Computed values

## hexagonal InNi3Sn2 (P6/mmm, #191)
GGA-PBEsol results
cell parameter a: 5.253 Å
lattice parameter c: 4.215 Å
mass density: 8.710 g/cc
mean nearest-neighbour distance: 2.601 Å

## orthorhombic Au2YZn5 (Immm, #71), +0.75% (001) biaxial strain
r²SCAN results
cell parameter a: 3.751 Å
b: 7.529 Å
lattice parameter c: 10.06 Å
mass density: 9.464 g/cc
mean nearest-neighbour distance: 2.639 Å
minimum first-shell distance around Au: 2.573 Å

## rhombohedral CdMn3Se2Te2 (R3m, #160), at 2 gigapascals
GGA-PBEsol results
remark: not the ground state
cell parameter a: 4.232 Å
lattice parameter c: 41.65 Å
mass density: 5.324 g/cc
mean nearest-neighbour distance: 2.549 Å
minimum first-shell distance around Se: 2.464 Å
maximum first-shell Se–neighbour separation r_max: 2.605 Å

## tetragonal Ca2Ni11PdV2 (I4/mmm, #139)
r²SCAN results
cell parameter a: 5.250 Å
lattice parameter c: 14.62 Å
mass density: 7.697 g/cc
mean nearest-neighbour distance: 2.497 Å
minimum first-shell distance around V: 2.480 Å
maximum first-shell V–neighbour separation r_max: 2.625 Å

## rhombohedral AgAu2In2Pt (R3m, #160), at 6 gigapascals
r²SCAN results
cell parameter a: 4.070 Å
lattice parameter c: 25.26 Å
mass density: 12.73 g/cc
mean nearest-neighbour distance: 2.706 Å
minimum first-shell distance around Au: 2.683 Å
maximum first-shell Au–neighbour separation r_max: 2.892 Å

## trigonal AsB2In2P3 (P3m1, #156)
r²SCAN+rVV10 results
cell parameter a: 3.106 Å
lattice parameter c: 17.14 Å
mass density: 4.860 g/cc
mean nearest-neighbour distance: 2.123 Å

## monoclinic Cu2HgSSe3Si (Cm, #8)
GGA-PBEsol results
cell parameter a: 7.976 Å
b: 8.005 Å
lattice parameter c: 6.641 Å
mass density: 6.076 g/cc
mean nearest-neighbour distance: 2.300 Å
angle β between the conventional lattice vectors a and c: 126.4 °

## alpha-CsO4Re, at 2 gigapascals
GGA-PBEsol results
cell parameter a: 5.680 Å
lattice parameter c: 14.40 Å
mass density: 5.479 g/cc
minimum first-shell distance around Cs: 2.977 Å
maximum first-shell Cs–neighbour separation r_max: 2.977 Å
volume strain εV: -8.527 %
experiment: CsO4Re (orthorhombic H0_4, Pnma) at ambient pressure: density 4.99 g/cm³

## epsilon-I4Te, +2.25% strain applied along the [001] axis
r²SCAN+D3(BJ) results
cell parameter a: 16.90 Å
lattice parameter c: 12.12 Å
mass density: 4.879 g/cc
mean nearest-neighbour distance: 2.871 Å
minimum first-shell distance around Te: 2.775 Å
maximum first-shell Te–neighbour separation r_max: 2.786 Å
experiment: unstrained I4Te (tetragonal, I41/amd): a = 16.12, c = 11.2 Å (X-ray diffraction), density 5.7 g/cm³

## monoclinic ReS2SeSnTe (Cm, #8)
r²SCAN results
cell parameter a: 12.49 Å
b: 7.060 Å
lattice parameter c: 9.135 Å
mass density: 6.419 g/cc
mean nearest-neighbour distance: 2.482 Å
angle β between the conventional lattice vectors a and c: 132.3 °

## trigonal AgAl3Ti (P3m1, #156)
r²SCAN results
cell parameter a: 4.335 Å
lattice parameter c: 5.535 Å
mass density: 4.362 g/cc
mean nearest-neighbour distance: 2.630 Å
minimum first-shell distance around Al: 2.574 Å
maximum first-shell Al–neighbour separation r_max: 3.106 Å

## NiOF3 (C2/m), -1.6% uniaxial strain along [010]
r²SCAN+rVV10 results
cell parameter a: 11.87 Å
b: 2.952 Å
lattice parameter c: 7.122 Å
mass density: 3.631 g/cc
mean nearest-neighbour distance: 1.723 Å
minimum first-shell distance around F: 1.765 Å

## CuGa2PS2 (I-4m2), +3% uniaxial strain along [001]
HSE results
cell parameter a: 3.755 Å
lattice parameter c: 16.74 Å
mass density: 4.194 g/cc
mean nearest-neighbour distance: 2.333 Å
minimum first-shell distance around S: 2.327 Å
maximum first-shell S–neighbour separation r_max: 2.343 Å

## cubic CoGaRuTa (F-43m, #216), -1% (111) biaxial strain
GGA-PBEsol results
cell parameter a: 6.003 Å
mass density: 12.61 g/cc
mean nearest-neighbour distance: 2.586 Å
minimum first-shell distance around Co: 2.583 Å
maximum first-shell Co–neighbour separation r_max: 2.648 Å
relative change in the (111) interplanar spacing: 0.879 %

## tetragonal Al4CuRu (P4/mmm, #123), +0.75% (001) biaxial strain
r²SCAN results
cell parameter a: 4.144 Å
lattice parameter c: 5.734 Å
mass density: 4.596 g/cc
mean nearest-neighbour distance: 2.516 Å
minimum first-shell distance around Al: 2.514 Å
maximum first-shell Al–neighbour separation r_max: 2.525 Å

## trigonal C2Cr3Hf2Ti (P3m1, #156)
GGA-PBEsol results
cell parameter a: 2.921 Å
lattice parameter c: 14.02 Å
mass density: 9.376 g/cc
mean nearest-neighbour distance: 2.219 Å

## rhombohedral Co4FeGa3 (R-3m, #166), -2% (0001) biaxial strain
GGA-PBEsol results
cell parameter a: 3.913 Å
lattice parameter c: 19.97 Å
mass density: 9.419 g/cc
mean nearest-neighbour distance: 2.404 Å
minimum first-shell distance around Fe: 2.400 Å
maximum first-shell Fe–neighbour separation r_max: 2.486 Å

## trigonal AsHgSb (P3m1, #156), +1% (0001) biaxial strain
r²SCAN results
cell parameter a: 4.087 Å
lattice parameter c: 5.668 Å
mass density: 8.046 g/cc
mean nearest-neighbour distance: 2.875 Å
minimum first-shell distance around Hg: 3.122 Å
maximum first-shell Hg–neighbour separation r_max: 3.232 Å

## C54 Ge2Ti, +1% (010) biaxial strain
r²SCAN results
cell parameter a: 5.096 Å
b: 8.602 Å
lattice parameter c: 8.819 Å
mass density: 6.636 g/cc
mean nearest-neighbour distance: 2.640 Å
minimum first-shell distance around Ge: 2.640 Å
experiment: Ge2Ti (Fddd): a = 8.618, b = 5.037, c = 8.796 Å (powder XRD, on the paper's own axes); unstrained Ge2Ti (TiSi2 type, Fddd): density 6.69 g/cm³ (X-ray)

## monoclinic AuCrTe4 (P2/m, #10)
GGA-PBEsol results
cell parameter a: 5.392 Å
b: 4.017 Å
lattice parameter c: 7.237 Å
mass density: 8.044 g/cc
mean nearest-neighbour distance: 2.684 Å
angle β between the conventional lattice vectors a and c: 90.00 °
experiment: a = 5.49, b = 4.02, c = 7.37 Å (monoclinic P2/m, 300 K, powder XRD, on the paper's own axes)

## triclinic C6H8Cl6Cu2N4 (P-1, #2)
r²SCAN+D3(BJ) results
remark: not the ground state
cell parameter a: 3.810 Å
b: 9.148 Å
lattice parameter c: 10.69 Å
mass density: 2.386 g/cc
mean nearest-neighbour distance: 1.431 Å
minimum first-shell distance around Cl: 2.077 Å
experiment: a = 3.878, b = 9.271, c = 10.716 Å (single crystal, 293 K, single-crystal X-ray diffraction, on the paper's own axes)

## rhombohedral RbSe2Yb (R-3m, #166), -1% (0001) biaxial strain
HSE results
remark: doubtful: two programs disagree under PBEsol
cell parameter a: 4.109 Å
lattice parameter c: 23.95 Å
mean nearest-neighbour distance: 2.974 Å
minimum first-shell distance around Se: 2.829 Å
maximum first-shell Se–neighbour separation r_max: 2.829 Å
relative change in the (0001) interplanar spacing: 0.595 %
experiment: unstrained RbSe2Yb (R-3m): a = 4.137, c = 23.643 Å (single crystal, 200 K, single-crystal X-ray diffraction)

## tetragonal BGeLiS4 (I-4, #82), I-4 ordering, 100% unlike pairs
r²SCAN results
cell parameter a: 5.550 Å
lattice parameter c: 8.659 Å
mass density: 2.722 g/cc
mean nearest-neighbour distance: 2.044 Å

## triclinic C14H14N4O6 (P-1, #2)
HSE06+D3 results
cell parameter a: 3.749 Å
b: 7.428 Å
lattice parameter c: 12.34 Å
mass density: 1.631 g/cc
mean nearest-neighbour distance: 1.134 Å
minimum first-shell distance around N: 1.017 Å
experiment: a = 3.671, b = 7.603, c = 12.478 Å (single crystal, 100 K, single-crystal X-ray diffraction, on the paper's own axes)